Calculated properties

formula & space group & case & method & remark & result & observed \\
\hline
silver thiophosphate & Pmn2$_1$, No. 31 & - & r2SCAN & - & reciprocal of the direction-averaged inverse hole effective mass 0.868 m0 & - \\
wurtzite silicon carbide & - & shear strain of +2.25% between the [1$\bar{1}$00] and [0001] directions & PBE & - & reciprocal of the direction-averaged inverse hole effective mass 0.682 m0; total energy per atom referenced to zero strain 2.515 meV per atom; shearing stress (τ) 3.403 GPa & unstrained SiC (6H, P63mc): hole mass = 1 m_e (single overall value) \\
ZnZrO$_2$Br$_2$ & P4mm, No. 99 & - & PBE+D3(BJ) & doubtful & reciprocal of the direction-averaged inverse hole effective mass 1.002 m0 & - \\
HfZr$_2$SiO$_8$ & I$\bar{4}$, No. 82 & - & PBEsol & - & reciprocal of the direction-averaged inverse hole effective mass 2.041 m0 & - \\
aluminum indium nitride (Al$_3$InN$_4$) & I4/mmm, No. 139 & uniaxial [001] strain of +2.4% & PBEsol & doubtful & reciprocal of the direction-averaged inverse hole effective mass 0.445 m0 & - \\
ilmenite cadmium titanate & R$\bar{3}$, No. 148 & - & PBE & doubtful & reciprocal of the direction-averaged inverse hole effective mass 1.666 m0 & - \\
Cu1 K1 N2 Ti1 & P-4m2, no. 115 & under biaxial strain of -0.5% in the (001) plane & PBEsol & - & reciprocal of the direction-averaged inverse hole effective mass 1.575 m0; total energy per atom referenced to zero strain 0.922 meV per atom; mean in-plane normal stress in the tension-positive convention -1.368 GPa & - \\
bismuth oxyselenide & I4/mmm, No. 139 & 1.5 GPa & PBE & - & reciprocal of the direction-averaged inverse hole effective mass 0.489 m0 & Bi2O2Se (I4/mmm) at ambient pressure: hole mass = 2.41 m_e (single crystal, longitudinal, ARPES) \\
SrPbTi2O6 & Fm-3m & - & PBE & doubtful & reciprocal of the direction-averaged inverse hole effective mass 1.424 m0 & - \\
Ge$_2$BiSbTe$_5$ & P3m1, No. 156 & - & LDA & - & reciprocal of the direction-averaged inverse hole effective mass 0.062 m0 & - \\
pre-perovskite PbTiO3 & I4/m & -1% uniaxial strain along [110] & PBE & - & reciprocal of the direction-averaged inverse hole effective mass 1.230 m0; total energy per atom referenced to zero strain 0.486 meV per atom; uniaxial normal stress (compression negative) -0.760 GPa & - \\
cadmium magnesium telluride (CdMg$_3$Te$_4$) & Cm, No. 8 & - & PBE+D3(BJ) & - & reciprocal of the direction-averaged inverse hole effective mass 0.346 m0 & - \\
potassium lanthanum titanium oxide (KLaTi$_2$O$_6$) & Amm2, No. 38 & shear strain of +2.4% between the [001] and [100] directions & PBEsol & doubtful & reciprocal of the direction-averaged inverse hole effective mass 1.264 m0 & - \\
M'-lutetium tantalate & - & - & PBE & - & reciprocal of the direction-averaged inverse hole effective mass 1.973 m0 & - \\
Ge$_5$SnN$_8$ & Pm, No. 6 & - & rev-vdW-DF2 & doubtful & reciprocal of the direction-averaged inverse hole effective mass 4.059 m0 & - \\
In3GaP4 & Cm & +0.75% biaxial strain in the (001) plane & PBE & - & reciprocal of the direction-averaged inverse hole effective mass 0.134 m0; total energy per atom referenced to zero strain 0.936 meV per atom; mean in-plane normal stress in the tension-positive convention 0.829 GPa & - \\